First-principles data

Crystal	Symmetry	System	Theory	Calculated VBM–CBM gap [eV]	measured
LiInO2	R-3m, #166	-	DFT-r2SCAN	3.04	LiInO2 (tetragonal, I41/amd): band gap 4.0 eV (powder, UV-vis diffuse reflectance)
Ba3Lu2O6	R-3c, #167	-	DD-r2SCANH with spin-orbit coupling	5.84	-
AuAlS2	P3221, #154	-	DFT-HSE06	2.58	-
Eu2ZnO2Cl4	P-4m2, #115	-	DFT-r2SCAN	0.00	-
BaLa2ThO6	P-3m1, #164	-	DFT-HSE06	4.54	-
AgAsF6	R-3m	-	DFT-HSE06	5.30	-
SrO2	P63/mmc, #194	-	DFT-HSE06	4.79	-
CdFe2S4	I-42m, #121	-	DFT-r2SCAN	0.85	-
NaOH	P4122, #91	-	DFT-PBE	3.02	-
AsF3	P31c, #159	-	r2SCAN+D4	6.18	-
BiAu3S3	P63	-	DFT-HSE06	1.53	-
Cu2SnS3	Imm2, #44	-	HSE06 with spin-orbit coupling	0.50	-
KMnOCl2	I4/mcm	-	r2SCAN+U	0.78	-
LuCl3	R-3, #148	-	DD-RSH-CAM with spin-orbit coupling	8.55	-
PN2H	P212121	-	DFT-HSE06	6.28	-
Mn6Pd6Ge5	P-62m	-	DFT-PBE	0.00	-
CaCu2TeBr2	P21/c, #14	-	HSEsol	0.46	-
BeAlAsTe	Pca21, #29	start: r²SCAN	GW (G0W0@r2SCAN)	3.01	-
Mn5FeGe2	P-4m2, #115	-	r2SCAN+rVV10	0.00	-
BaH2	P63/mmc	start: HSE06	GW (G0W0@HSE06)	3.78	-
Li5PbSn	R3m, #160	-	DFT-r2SCAN	0.00	-
CsAlS2	P-43m	-	DFT-HSE06	4.30	-
cotunnite (PbCl2)	Pnma, #62	-	DFT-HSE06	4.81	band gap 4.86 eV (probably a direct gap, at an unstated temperature, from optical spectra, on microcrystals embedded in NaCl)
TlCdO2Cl	Pmmn, #59	-	rev-vdW-DF2	0.34	-